crystal & space group & theory & remark & volume [Å³/atom] & measured \\
\hline
arsenic dioxide (AsO2) & Im-3m, no. 229 & rVV10 & - & 12 & AsO2 (Pnma): volume 13.63 Å³/atom (diffraction) \\
Al2Ni & P21/m, no. 11 & EAM (force field) & doubtful: it relaxed to a cell whose proportions differ from the given one's by over 8% & 15 & - \\
HfRhIrSn & F-43m & PBEsol & - & 17 & - \\
Zn2CsRbAsP & C2/m, no. 12 & HSE06 & - & 29 & - \\